Calculated properties

Compound  Symmetry  Case  Theory  Remark  Result  observed
monoclinic Ba2CaIn2Sb4 (010)  C2/m, #12  5.1 Å thick film  hybrid DFT (HSE06)  -  theoretical band gap 0.32 eV  -
tetragonal PtCu2Al (100)  I-4m2, #119  7.5 Å thick film  HISS  doubtful: it includes the strain energy of another functional's geometry  surface energy 1.67 J/m²  -
rhombohedral Co4Pd (11-20)  R-3m, #166  5.1 Å thick film  HSEsol  doubtful: the cells may be in different spin or electronic states, so their differences needn't come from the stated change  density of states within about 0.2 eV of the Fermi level 0.164 states/eV per atom; spin polarisation near the Fermi level 41.18 %; largest spin moment on one atom 2.262 μB  -
α-SnS  Pnma  Mo substituting for Sn, 1 in 16  DFT (r2SCAN)  doubtful: the moment doesn't fit the electron count, so bands are partly filled on this k-mesh  theoretical widest gap near the Fermi level 0.641 eV; theoretical gap between filled and empty levels 0.000 eV  undoped SnS (orthorhombic, Pnma): band gap = 1.1 eV (approximate)
tetragonal Zr2Co2Au  P4/mbm, #127  neutral V_Zr defect, 30-atom supercell  hybrid DFT (HSE06)  -  spin polarisation near the Fermi level 9.40 %; largest spin moment on one atom 1.669 μB  -
triclinic In2Ga5Sb7  P1, #1  -  DFT (r2SCAN)  -  lattice constant a 4.413 Å; lattice constant b 7.647 Å; lattice constant c 13.31 Å  -
chalcopyrite ZnSnP2  -  In_Zn defect, 10% In doping  hybrid DFT (HSE06)  -  theoretical widest gap near the Fermi level 1.512 eV; theoretical gap between filled and empty levels 0.000 eV  undoped ZnSnP2 (I-42d): band gap = 1.45 eV (298 K)
ScZrSnC  P-6m2  (11-20) surface, 5.0 Å film  DFT (r2SCAN)  -  theoretical band gap 0.00 eV  -
monoclinic BeV2O6  C2, #5  N_O defect (site 3 of 3), 8.33% N doping  LDA+U  -  net spin moment of the cell 1 μB; largest spin moment on one atom 0.481 μB  -
rhombohedral ScZn2SbO6  R3, #146  neutral O_i defect, pure-element reservoirs, 40-atom supercell  DFT (PBEsol)  -  formation energy 1.73 eV  -
monoclinic Sr2Ga2Al (010)  C2/m, #12  4.6 Å thick film  DFT (PBEsol)  -  theoretical band gap 0.00 eV  -
marcasite-type NiSe2 (100)  Pnnm, #58  7.3 Å thick film  r²SCAN+rVV10  -  surface energy 0.98 J/m²  -
CaSe2O5  C2/c  (001) surface, 10.7 Å film  BEEF-vdW  -  theoretical band gap 3.69 eV  -
La6AgIn5  -  film, in (010) orientation,, thickness ≈ 8 Å, indexed as {110} in the underlying cubic cell, Sn substituted for the outermost In  rMS-RPBEl  -  work function 3.21 eV  -
monoclinic Sc3RhZn8  Cm, #8  neutral V_Sc defect (next to 3 Rh, 1 Sc and 12 Zn), pure-element reservoirs, 36-atom supercell  r²SCAN+SOC  doubtful: it includes the strain energy of another functional's geometry  formation energy 3.34 eV  -
Zr4NS  -  (110) film, about 8 Å thick ({100} on the underlying tetragonal axes), with Se for the outermost S  hybrid DFT (HSE06)  -  work function 2.98 eV  -
cubic La4Po3Te  Pm-3m, #221  -  DFT (r2SCAN)  -  volume 36.1 Å³ per atom  -
orthorhombic Y2RhPt5  Pbam, #55  neutral V_Pt defect (site 1 of 3), 32-atom supercell  DFT (r2SCAN)  -  density of states within about 0.4 eV of the Fermi level 0.739 states/eV per atom  -
TaMn2Si  Fm-3m  (110) surface, 6.2 Å film  DFT (PBEsol)  -  work function 4.63 eV  -
MgCd4S3Te2  Cm  -  hybrid DFT (HSE06)  -  volume 28.9 Å³ per atom  -
monoclinic Li2CoCrO4  P2/m, #10  Fe_Co defect, sublattice concentration 1/8  HSEsol  doubtful: the cell isn't fully relaxed  theoretical widest gap near the Fermi level 3.158 eV; theoretical gap between filled and empty levels 3.158 eV; net spin moment of the cell 5 μB; largest spin moment on one atom 4.115 μB  -
hexagonal Co3PtNi3 (0001)  P63/m, #176  10.2 Å thick film  r²SCAN+rVV10  -  surface energy 2.40 J/m²  -
monoclinic Ba8AuN2  C2/m, #12  Sr_Ba defect (6-fold site), 12.5% Sr doping  AM05  -  density of states within about 0.4 eV of the Fermi level 0.581 states/eV per atom  -
monoclinic Ta3NbV (100)  C2/m, #12  19.8 Å thick film  DFT (r2SCAN)  -  surface energy 2.74 J/m²  -
Mg2InAsN4  Pmn21  -  vdW-DF-cx  -  volume 13.3 Å³ per atom  -
Ti2NbC  -  film, in (100) orientation,, about 10 Å thick, orientation given in the ordered crystal's axes, with aluminum in place of the outermost titanium  DFT (PBEsol)  -  work function 4.37 eV  -
tetragonal PtPdNi2Si2  P4mm, #99  neutral Ni_Pt defect, pure-element reservoirs, 24-atom supercell  DFT (r2SCAN)  -  formation energy 0.81 eV  -
Ga2TeS  -  neutral Ga vacancy (next to 1 Ga, 2 S and 1 Te) in a sheet, 32-atom cell  DFT-LDA  doubtful: the moment doesn't fit the electron count, so bands are partly filled on this k-mesh  net spin moment of the cell 0.504 μB; largest spin moment on one atom 0.066 μB  -
NbRu2Al  P4/mmm  -  DFT (r2SCAN)  -  volume 14.6 Å³ per atom  NbRu2Al (Fm-3m): volume = 14.43 Å³/atom (diffraction)
monoclinic SrCa5Pt3Li3  Cm, #8  -  DFT (PBEsol)  -  volume 27.6 Å³ per atom  -
tetragonal Mn3Pd4Zn  I4/mmm, #139  neutral V_Mn defect (next to 4 Mn and 8 Pd), pure-element reservoirs, 32-atom supercell  PET-OMat-S (machine-learned potential)  -  formation energy 1.04 eV  -
AgGaTe2  Pmn21  -  hybrid DFT (HSE06)  -  density of states within about 0.4 eV of the Fermi level 0.036 states/eV per atom  -